Simulation summary

Formula; Symmetry; Functional; Volume [Å3/atom]; observed
Th2NiP; Amm2; r2SCAN meta-GGA; 22.1; -
trigonal SnPO₃F; No. 147; r2SCAN+rVV10; 17.4; SnPO3F (P21/c): volume = 14.88 Å³/atom (diffraction)
SrIn4I6; P4/mnc; r2SCAN+rVV10; 38.4; -
hexagonal CaPtP (calcium platinum phosphide); No. 194; r2SCAN meta-GGA; 19.9; -
rock-salt LuTe; Fm-3m; r2SCAN meta-GGA; 27.4; volume = 26.48 Å³/atom (diffraction)
tetragonal BaZrSe₂ (barium zirconium selenide); No. 123; r2SCAN meta-GGA; 28.6; -
NaLi4CuN2; Imm2; r2SCAN meta-GGA; 11.5; -
orthorhombic K₂TlSb₂ (potassium thallium antimonide); No. 62; r2SCAN meta-GGA; 39.2; -
monoclinic CuAsP; No. 14; r2SCAN meta-GGA; 17.8; -
rhombohedral intermetallic ScMg₄; No. 166; r2SCAN meta-GGA; 22.8; -
Hg2SCN; C2/m; optB88-vdW; 23.0; -
monoclinic Pb₂MoO₅ (lead molybdenum oxide); No. 9; r2SCAN meta-GGA; 15.2; Pb2MoO5 (C2/m): volume = 16.98 Å³/atom (diffraction)
orthorhombic Cs₂AuF (cesium gold fluoride); No. 63; r2SCAN+rVV10; 32.7; -
orthorhombic NaBC₄O₈; No. 63; r2SCAN meta-GGA; 11.6; volume = 11.74 Å³/atom (295 K, diffraction)
tetragonal Cd₅Si₅Sb₂As₈; No. 82; r2SCAN meta-GGA; 25.1; -
monoclinic Hg₂Sb₄O₅Br₄; No. 14; r2SCAN meta-GGA; 26.0; -